Simulation summary

formula	symmetry	system	method	remark	result	experiment
BaCdAsF	P4/nmm	-	LDA	-	direction-averaged hole mass mh (harmonic mean) 0.333 m0	-
In2GaP3	Imm2	+1.5% uniaxial deformation along [100], cell otherwise fixed	PBE+D3	-	direction-averaged hole mass mh (harmonic mean) 0.137 m0; strain energy per atom 1.977 meV/atom; uniaxial normal stress (compression negative) 1.730 GPa	-
Mg3CdZn4O8	Pm	under +1.5% shear between [001] and [010]	PBEsol	doubtful: the differences between the cells may be largely numerical noise or rounding	direction-averaged hole mass mh (harmonic mean) 0.734 m0	-
HgZnSiSe2S2	P-4	+1.5% biaxial strain parallel to (110)	optB86b-vdW	-	direction-averaged hole mass mh (harmonic mean) 0.588 m0	-
InGaAlN3	Cmc2_1	(010) in-plane biaxial strain of +1.5%, no out-of-plane cell relaxation	PBEsol	doubtful	direction-averaged hole mass mh (harmonic mean) 0.466 m0	-
NaSb2NbO6	P4mm	under 1 GPa pressure	rev-vdW-DF2	-	direction-averaged hole mass mh (harmonic mean) 1.077 m0	-
Sr4Cl5F3	P-43m	-	r2SCAN	doubtful	direction-averaged hole mass mh (harmonic mean) 1.258 m0	-
SrAl2TiO6	R32	under 7.5 GPa pressure	PW91	-	direction-averaged hole mass mh (harmonic mean) 1.339 m0	-
GaB2As3	Imm2	-	r2SCAN	-	direction-averaged hole mass mh (harmonic mean) 0.205 m0	-
NaAgCl2	P4/mmm	-	rev-vdW-DF2	-	direction-averaged hole mass mh (harmonic mean) 0.698 m0	-
2H-ZnS	-	+3% uniaxial deformation along [1-100], cell otherwise fixed	GLLB-SC	-	direction-averaged hole mass mh (harmonic mean) 0.548 m0	unstrained ZnS (P63mc): hole mass 1.4 m_e (along c, top)
BaCaTi2O6	P4/mmm	+4.5% biaxial strain in the (110) plane, other dimensions held	r2SCAN	doubtful	direction-averaged hole mass mh (harmonic mean) 1.269 m0	-
BiAs5Se2Te7	-	sheet	PBEsol	doubtful: two programs disagree under PBEsol	direction-averaged hole mass mh (harmonic mean) 0.820 m0	-
GaAl3O6	R3	-	PBEsol	-	direction-averaged hole mass mh (harmonic mean) 1.748 m0	-
Nb2O5	P2/m	-2% [010] uniaxial strain	PBE	-	direction-averaged hole mass mh (harmonic mean) 1.840 m0; strain energy per atom 5.889 meV/atom; uniaxial normal stress (compression negative) -6.011 GPa	-
Ge3Hf3N8	P-6	-1% biaxial strain parallel to (0001)	PBEsol	-	direction-averaged hole mass mh (harmonic mean) 1.287 m0	-
MgScGaO4	R3m	-	LDA	-	direction-averaged hole mass mh (harmonic mean) 1.405 m0	-
YLiOSe	P3m1	-	r2SCAN	-	direction-averaged hole mass mh (harmonic mean) 0.634 m0	-
Ga3AlN4	Amm2	-1% [010] uniaxial strain	PBEsol	-	direction-averaged hole mass mh (harmonic mean) 0.454 m0; strain energy per atom 1.044 meV/atom; uniaxial normal stress (compression negative) -2.925 GPa	-
Se	P3121	+1.5% biaxial strain in the (0001) plane, other dimensions held	PBE+D3(BJ)	-	direction-averaged hole mass mh (harmonic mean) 0.255 m0	unstrained Se (trigonal, P3121): hole mass 1.4 m_e (density-of-states)
WMoTe4	P-6m2	-	LDA	doubtful	direction-averaged hole mass mh (harmonic mean) 1.441 m0	-
Li2TeO3	Cc	-1% biaxial strain parallel to (100)	mBJ	doubtful	direction-averaged hole mass mh (harmonic mean) 2.019 m0	-
AsI3	R-3	under 1.5 GPa pressure	r2SCAN	-	direction-averaged hole mass mh (harmonic mean) 0.831 m0	-
ScAlO3	I4/mcm	-	PBE	doubtful	direction-averaged hole mass mh (harmonic mean) 1.110 m0	-
NaLaSn2O6	I-42m	-	PBEsol	doubtful	direction-averaged hole mass mh (harmonic mean) 1.530 m0	-
LiBiTi2O6	R3	-	PBE	-	direction-averaged hole mass mh (harmonic mean) 1.974 m0	-
BaCa2PAs	P4mm	-	PBE	doubtful	direction-averaged hole mass mh (harmonic mean) 1.538 m0	-
AuSi2N3	Cmc2_1	+2.4% biaxial strain parallel to (100)	r2SCAN	doubtful	direction-averaged hole mass mh (harmonic mean) 1.018 m0	-
Y2GeSiO7	Cm	+2% uniaxial strain along [001], other dimensions held	WC	doubtful	direction-averaged hole mass mh (harmonic mean) 3.368 m0	-
Sc4InN5	I4/mmm	(001) in-plane biaxial strain of +1.5%, no out-of-plane cell relaxation	PBEsol	doubtful: the gap is so narrow that the bands may be inverted	direction-averaged hole mass mh (harmonic mean) 0.326 m0	-
NaBiSeTe	P3m1	-	PBEsol	-	direction-averaged hole mass mh (harmonic mean) 0.137 m0	-
zinc-blende SiSn	-	+2% uniaxial deformation along [111], cell otherwise fixed	rSCAN	-	direction-averaged hole mass mh (harmonic mean) 0.092 m0; strain energy per atom 4.423 meV/atom; uniaxial normal stress (compression negative) 2.551 GPa	-